Pb2ZrTiO6 [Pmm2], +0.5% biaxial strain in the (010) plane | DFT (PBEsol) | length of lattice vector a: 4.028 Å | lattice parameter b: 7.906 Å | lattice parameter c: 4.286 Å | volumetric mass density: 7.901 g/cm³ | mean nearest-neighbour distance: 2.034 Å | shortest Pb nearest-neighbour distance: 2.475 Å
ordered HfGe0.5Si0.5Te [P-4m2] | DFT (PBEsol) | length of lattice vector a: 3.692 Å | volumetric mass density: 9.355 g/cm³ | mean nearest-neighbour distance: 2.768 Å
ordered Mg0.5Cd0.5Sn0.5Ge0.5O3 [R3], uniaxial strain ∥ [1-100]: +1% | DFT (PBEsol) | length of lattice vector a: 5.287 Å | lattice parameter c: 13.74 Å | volumetric mass density: 6.393 g/cm³ | mean nearest-neighbour distance: 1.972 Å | shortest Cd nearest-neighbour distance: 2.168 Å | longest Cd–neighbour distance in the first coordination sphere: 2.175 Å
TiO2 [P3_221], biaxial ε∥ = -0.75%, (0001) plane | DFT (PBEsol) | length of lattice vector a: 5.670 Å | lattice parameter c: 6.336 Å | volumetric mass density: 2.256 g/cm³ | mean nearest-neighbour distance: 1.807 Å | shortest Ti nearest-neighbour distance: 1.807 Å | longest Ti–neighbour distance in the first coordination sphere: 1.807 Å; vs measured: unstrained TiO2 (phase not stated): density 4.26 g/cm³
Zr2NbN3 [Immm] | DFT (PBE) | length of lattice vector a: 3.203 Å | lattice parameter b: 4.531 Å | lattice parameter c: 9.642 Å | volumetric mass density: 7.533 g/cm³ | mean nearest-neighbour distance: 2.255 Å | shortest Nb nearest-neighbour distance: 2.265 Å
Pb2SnTiO6 [Pmm2], biaxial ε∥ = +1.6%, (001) plane | DFT (PBE) | length of lattice vector a: 3.937 Å | lattice parameter b: 7.871 Å | lattice parameter c: 4.745 Å | volumetric mass density: 7.645 g/cm³ | mean nearest-neighbour distance: 2.050 Å | shortest Ti nearest-neighbour distance: 1.734 Å
NbMoAl4 [F222] | DFT (PBE) | length of lattice vector a: 5.034 Å | lattice parameter b: 8.429 Å | lattice parameter c: 9.127 Å | volumetric mass density: 5.090 g/cm³ | mean nearest-neighbour distance: 2.696 Å | shortest Mo nearest-neighbour distance: 2.696 Å
In6Se5S, sheet, uniaxial strain εxx = +2%, x ∥ shortest lattice vector | r2SCAN meta-GGA | length of lattice vector a: 4.092 Å | lattice parameter b: 20.70 Å | mean nearest-neighbour distance: 2.621 Å | thickness d from the bottommost to the topmost atom: 5.343 Å | shortest In nearest-neighbour distance: 2.536 Å | longest In–neighbour distance in the first coordination sphere: 2.800 Å
SbSI [Pnma], uniaxial strain ∥ [001]: +1.5% | PBE+D3(BJ) | length of lattice vector a: 8.408 Å | lattice parameter b: 4.043 Å | lattice parameter c: 10.25 Å | volumetric mass density: 5.350 g/cm³ | mean nearest-neighbour distance: 2.714 Å | shortest Sb nearest-neighbour distance: 2.509 Å; vs measured: SbSI (Pnma): a = 8.49, b = 4.16, c = 10.1 Å (diffraction, on the paper's own axes); unstrained SbSI (Pnma): density 5.33 g/cm³ (308 K, X-ray)
CoPt2NiAl4 [Amm2], biaxial ε∥ = +1.5%, (001) plane | DFT (PBEsol) | length of lattice vector a: 4.331 Å | lattice parameter b: 5.698 Å | lattice parameter c: 8.553 Å | volumetric mass density: 9.688 g/cm³ | mean nearest-neighbour distance: 2.509 Å | shortest Al nearest-neighbour distance: 2.485 Å
ordered Sn0.5Ge0.5 [P3m1] | r2SCAN meta-GGA | length of lattice vector a: 4.325 Å | lattice parameter c: 14.27 Å | volumetric mass density: 5.498 g/cm³ | mean nearest-neighbour distance: 2.634 Å | shortest Sn–X distance (X any atom): 2.629 Å
AlB3N4 [Imm2], under an applied pressure of 2 GPa | r²SCAN+rVV10 | length of lattice vector a: 2.628 Å | lattice parameter b: 12.22 Å | lattice parameter c: 4.685 Å | volumetric mass density: 2.548 g/cm³ | mean nearest-neighbour distance: 1.493 Å | shortest N nearest-neighbour distance: 1.361 Å
tetragonal Ruddlesden–Popper La4Ni3O10, biaxial ε∥ = +1.6%, (001) plane | DFT (PBEsol) | length of lattice vector a: 3.855 Å | lattice parameter c: 27.12 Å | volumetric mass density: 7.348 g/cm³ | mean nearest-neighbour distance: 2.066 Å | shortest La nearest-neighbour distance: 2.357 Å | longest La–neighbour distance in the first coordination sphere: 2.769 Å; vs measured: unstrained La4Ni3O10 (Fmmm): density 7.16 g/cm³ (powder, 298 K, from literature cell parameters, X-ray density); unstrained La4Ni3O10 (I4/mmm): a = 3.843, c = 27.942 Å (single crystal, 301.15 K, single-crystal X-ray diffraction)
Ba2ZrTiO6 [P4/mmm], +1% biaxial strain in the (001) plane | DFT (PBE) | length of lattice vector a: 5.889 Å | lattice parameter c: 4.134 Å | volumetric mass density: 5.904 g/cm³ | mean nearest-neighbour distance: 2.217 Å | shortest Zr nearest-neighbour distance: 2.067 Å | longest Zr–neighbour distance in the first coordination sphere: 2.145 Å
ordered InSe0.5S0.5 [P6_3mc], under an applied pressure of 4 GPa | PBE+D3(BJ) | length of lattice vector a: 3.843 Å | lattice parameter c: 15.79 Å | volumetric mass density: 5.603 g/cm³ | mean nearest-neighbour distance: 2.557 Å | shortest S nearest-neighbour distance: 2.513 Å | longest S–neighbour distance in the first coordination sphere: 2.513 Å
Mn3Co2O5 [R-3m] | DFT (PBE) | length of lattice vector a: 3.114 Å | lattice parameter c: 36.27 Å | volumetric mass density: 5.931 g/cm³ | mean nearest-neighbour distance: 2.154 Å